Computed values

## aluminum tantalate (I4_1md, tetragonal), temperature: 300
Boltzmann equation in r2SCAN results
directionally averaged lattice thermal conductivity κ_L at 300 K from the r2SCAN phonon BTE: 10.90 W m⁻¹ K⁻¹
lattice thermal conductivity along the least conductive direction at 300 K (BTE, r2SCAN): 10.60 W m⁻¹ K⁻¹
max/min LTC anisotropy at 300 K (DFT-r2SCAN + BTE): 1.04
average frequency-normalised phonon linewidth at 300 K (Boltzmann transport, r2SCAN): 1.90 %
off-diagonal share of the lattice thermal conductivity at 300 K from r2SCAN Boltzmann transport: 4.42 %
expt.: AlTaO4 (C2/m): thermal conductivity = 3.9 W/(m K) (polycrystal, 94.5% dense, 298 K, laser flash with DSC heat capacity)

## Na5Ca2N (R-3m, rhombohedral)
r²SCAN results
Young modulus: 18 GPa

## Be2VBO6 (C2, monoclinic)
r²SCAN results
total magnetic moment per atom: 0.00 μ_B/atom

## CaSb2Te4 (R-3m)
r2SCAN+rVV10 results
lattice thermal conductivity along the most conductive direction at 300 K (BTE, r2SCAN): 2.69 W m⁻¹ K⁻¹